Simulation summary

With rev-vdW-DF2, we obtain for ordered TlCl₀.₅I₀.₅ (space group Amm2) an average volume per atom of 35.5 Å3/atom.
Calculations on GaScO₃ (space group R3) with PET-MAD-S 1.6 (machine-learned potential) yield a Voigt–Reuss–Hill shear modulus of 83.09 GPa, a VRH Young's modulus of 214.4 GPa, a C11 of 348.8 GPa, a C12 of 138.9 GPa, a C13 of 84.83 GPa and a C33 of 251.1 GPa.
Calculations on Mn₃Co₂NiPb₆ (space group Cmmm) with LDA (remark: doubtful: it includes the strain energy of another functional's geometry) yield a ΔE_f of 0.30 eV/atom.
Calculations on Mn₂Fe₃Ni₃ (space group Pmm2) with PET-OMat-S (machine-learned potential) yield a ΔE_f of 0.02 eV/atom.
Calculations on TiO₂ (space group P3₁21) with PBEsol (remark: without LO-TO splitting) yield a highest phonon wavenumber at q = 0 (without LO–TO splitting) of 975 cm^-1. As measured, TiO2 (rutile, P42/mnm) has a highest zone-centre phonon of 826 cm⁻¹ (Raman-active B2g mode).
Calculations on GaPO₄ (space group Pnma) with r²SCAN yield an average volume per atom of 10.5 Å3/atom. As measured, GaPO4 (P3121) has a volume of 12.74 Å³/atom (293 K, diffraction).
Calculations on Nb₃AsP₂ (space group Cm) (+2% biaxial strain in the (010) plane) with r²SCAN yield an average volume per atom of 16.8 Å3/atom.
Calculations on ordered Sn₀.₂₅Ge₀.₂₅Si₀.₅O₂ (space group P3) with PBE yield a calculated VBM–CBM gap of 3.26 eV.